DFT results

- Sc2FePtC (space group P4/mmm): r2SCAN principal component of the electric field gradient at the scandium site -7.59 ×10²¹ V/m², scandium electric field gradient (EFG) asymmetry parameter 0.15, absolute value of eQV_zz/h at the scandium nucleus 40.4 MHz, max. NQR freq. (Sc) 8.64 MHz, principal component of the electric field gradient at the iron site -10.5 ×10²¹ V/m², iron electric field gradient (EFG) asymmetry parameter 0.00
- orthorhombic SrWO4 (space group #36): r2SCAN principal component of the electric field gradient at the strontium site 8.05 ×10²¹ V/m², strontium electric field gradient (EFG) asymmetry parameter 0.32, absolute value of eQV_zz/h at the strontium nucleus 59.3 MHz, max. NQR freq. (Sr) 9.81 MHz, principal component of the electric field gradient at the tungsten site -39.2 ×10²¹ V/m², tungsten electric field gradient (EFG) asymmetry parameter 0.03; vs lab value: SrWO4 (I41/a): quadrupole coupling = 22.4 MHz (for Sr, for ⁸⁷Sr, by nuclear magnetic resonance, on a powder)
- orthorhombic V2MoMn3B4 (space group #38): r2SCAN principal component of the electric field gradient at the vanadium site -1.00 ×10²¹ V/m², vanadium electric field gradient (EFG) asymmetry parameter 1, absolute value of eQV_zz/h at the vanadium nucleus 1.25 MHz, max. NQR freq. (V) 0.240 MHz, principal component of the electric field gradient at the molybdenum site -2.48 ×10²¹ V/m², molybdenum electric field gradient (EFG) asymmetry parameter 0.64
- monoclinic Co2Ni3Pt2 (space group #12): r2SCAN principal component of the electric field gradient at the cobalt site 3.12 ×10²¹ V/m², cobalt electric field gradient (EFG) asymmetry parameter 0.77, absolute value of eQV_zz/h at the cobalt nucleus 31.6 MHz, max. NQR freq. (Co) 6.35 MHz
- CaC2-type LaC2: r2SCAN principal component of the electric field gradient at the lanthanum site -16.9 ×10²¹ V/m², lanthanum electric field gradient (EFG) asymmetry parameter 0.00, absolute value of eQV_zz/h at the lanthanum nucleus 84.0 MHz, max. NQR freq. (La) 18.0 MHz, principal component of the electric field gradient at the carbon site -6.18 ×10²¹ V/m², carbon electric field gradient (EFG) asymmetry parameter 0.00
- tetragonal CeTa4O12 (space group #139): r2SCAN principal component of the electric field gradient at the cerium site -5.50 ×10²¹ V/m², cerium electric field gradient (EFG) asymmetry parameter 0.00, principal component of the electric field gradient at the tantalum site -27.2 ×10²¹ V/m², tantalum electric field gradient (EFG) asymmetry parameter 0.76, absolute value of eQV_zz/h at the tantalum nucleus 2082 MHz, max. NQR freq. (Ta) 419 MHz
- triclinic C15H18ClNO2 (space group #2): r2SCAN+rVV10 principal component of the electric field gradient at the nitrogen site -7.06 ×10²¹ V/m², nitrogen electric field gradient (EFG) asymmetry parameter 0.35, absolute value of eQV_zz/h at the nitrogen nucleus 3.49 MHz, max. NQR freq. (N) 2.92 MHz, principal component of the electric field gradient at the chlorine site 34.3 ×10²¹ V/m², chlorine electric field gradient (EFG) asymmetry parameter 0.14
- tetragonal VGe2 (space group #139): r2SCAN principal component of the electric field gradient at the vanadium site 0.26 ×10²¹ V/m², vanadium electric field gradient (EFG) asymmetry parameter 0.00, absolute value of eQV_zz/h at the vanadium nucleus 0.326 MHz, max. NQR freq. (V) 0.070 MHz, principal component of the electric field gradient at the germanium site 0.48 ×10²¹ V/m², germanium electric field gradient (EFG) asymmetry parameter 0.00
- CsRu2O8 (space group R-3m): r2SCAN principal component of the electric field gradient at the cesium site -2.51 ×10²¹ V/m², cesium electric field gradient (EFG) asymmetry parameter 0.00, absolute value of eQV_zz/h at the cesium nucleus 0.208 MHz, max. NQR freq. (Cs) 0.045 MHz, principal component of the electric field gradient at the ruthenium site -2.22 ×10²¹ V/m², ruthenium electric field gradient (EFG) asymmetry parameter 0.01
- tetragonal Zr3Cu (space group #123): r2SCAN principal component of the electric field gradient at the copper site -2.83 ×10²¹ V/m², copper electric field gradient (EFG) asymmetry parameter 0.00, absolute value of eQV_zz/h at the copper nucleus 15.0 MHz, max. NQR freq. (Cu) 7.52 MHz
- tetragonal Sc5Rh2PdIn2 (space group #127): r2SCAN principal component of the electric field gradient at the rhodium site -9.05 ×10²¹ V/m², rhodium electric field gradient (EFG) asymmetry parameter 0.68, principal component of the electric field gradient at the indium site -5.66 ×10²¹ V/m², indium electric field gradient (EFG) asymmetry parameter 0.68, absolute value of eQV_zz/h at the indium nucleus 106 MHz, max. NQR freq. (In) 16.9 MHz
- monoclinic C8HKN4O2 (space group #14): r2SCAN+rVV10 principal component of the electric field gradient at the potassium site 0.33 ×10²¹ V/m², potassium electric field gradient (EFG) asymmetry parameter 0.80, absolute value of eQV_zz/h at the potassium nucleus 0.475 MHz, max. NQR freq. (K) 0.261 MHz, principal component of the electric field gradient at the hydrogen site 3.29 ×10²¹ V/m², hydrogen electric field gradient (EFG) asymmetry parameter 0.13